C6H4Br2S (P21/c) (under 1 GPa) was studied in r²SCAN+D3(BJ), where its V/N equals 13.1 Å³ per atom. Experiment gives C6H4Br2S (P21/c) at ambient pressure a volume of 14.62 Å³/atom (173 K, diffraction).
PbSnO3 (P4/mbm) was studied in DFT (PBEsol), where its V/N equals 13.5 Å³ per atom. In experiments on PbSnO3 (Fd-3m), the volume is 15.39 Å³/atom (diffraction).
Ba2AuN (Cmcm) (-2% (001) biaxial strain) was studied in DFT (r2SCAN), where its V/N equals 26.8 Å³ per atom.
C4H6N4O4 (R-3) (under 2 GPa) was studied in rVV10, where its V/N equals 8.5 Å³ per atom. When C4H6N4O4 (R-3) at ambient pressure is measured, the volume is 9.41 Å³/atom (293 K, diffraction).